Crystal; Symmetry; Theory; Result; observed
ScTaAs2Cl2; P2/m, #10; PBE; electronic DOS in a window of about ±0.2 eV centered on the Fermi energy 0.398 states/eV per atom; -
Li2PdO2; Immm; MACE-MPA-0 (machine-learned potential); atomic volume 10.8 Å³ per atom; volume 10.41 Å³/atom (diffraction)